Calculated properties

crystal, symmetry, case, functional, remark, result, observed
AsLaOPt, No. 129, -, DFT (PBEsol), -, DOS within ~0.2 eV of E_F 0.410 states/eV per atom, -
Hg2MgSTe2, No. 119, +1% (110) biaxial strain, GAM, -, mean atomic volume 34.5 Å³ per atom, -
Ag2MgTi4Zn, No. 166, -, PET-OMat-S (machine-learned potential), without LO-TO splitting, top zone-centre optical mode 284 cm-1, -
Cu3Ti2, No. 139, +1% (001) biaxial strain, EAM (force field), -, mean atomic volume 14.3 Å³ per atom, unstrained Cu3Ti2 (I4/mmm): volume 13.77 Å³/atom (diffraction)
Ga2SSe2, No. 71, -, DFT (PBEsol), -, E_f -0.39 eV atom⁻¹, -
Al4MgY, No. 216, -, MACE-MPA-0 (machine-learned potential), -, bulk elastic modulus 72 GPa, -
VCo2Ga, Fm-3m, -, BEEF-vdW, -, DOS within ~0.4 eV of E_F 0.618 states/eV per atom; degree of spin polarisation around E_F 57.26 %; maximum atom-resolved spin moment 0.919 μ_B, -
C28H30O2S2, No. 2, P = 2 GPa, SCC-DFTB+LJ (tight binding), -, calculated electronic band gap 1.46 eV, -
AlAs3Ga4N2, No. 44, -, DFT (PBEsol), without LO-TO splitting, top zone-centre optical mode 505 cm-1, -
Pt2ScZn2, No. 123, lattice parameters set to LaPt2Zn2 values, PBEsol+SOC, -, DOS within ~0.2 eV of E_F 0.537 states/eV per atom, -
ordered Ta1.5Nb0.5O3, No. 2, -, PET-OMAD-S (machine-learned potential), -, mean atomic volume 13.3 Å³ per atom, -
La4NiO8, No. 65, "ε_[001] = -1%, uniaxial", DFT (PBEsol), doubtful: the cell may not be fully relaxed, calculated electronic band gap 0.68 eV, -